otavite (CdCO3); r2SCAN; atomic volume: 11.5 Å³/atom; vs observed: volume = 11.39 Å³/atom (diffraction)